Q: What does r2SCAN give for CaTaRh2 [P4/mmm, #123]?
A: The bulk modulus is 122 GPa.

Task: estimate the r2SCAN result for strontium orthostannate (Sr2SnO4) [Pbam, #55].
Answer: bulk modulus 116 GPa
Experiment gives Sr2SnO4 (I4/mmm) a bulk modulus of 122 GPa (powder, synchrotron XRD in a diamond anvil cell).

Q: What does r2SCAN give for Na2VO3 [C2/m, #12]?
A: The bulk modulus is 100 GPa.

Q: What does r2SCAN give for Y3Ga4 [Immm, #71]?
A: The bulk modulus is 76 GPa.

Q: What does r²SCAN+rVV10 give for Sr2AgHg [Amm2, #38]?
A: The bulk modulus is 32 GPa.

Q: What does r2SCAN give for Ag8Al [I4/mmm, #139]?
A: The bulk modulus is 106 GPa.

Task: estimate the r²SCAN+rVV10 result for Sc5O6 [C2/m].
Answer: bulk modulus 170 GPa

Task: estimate the r2SCAN result for La3Ni6Si2 [Im-3m, #229].
Answer: bulk modulus 101 GPa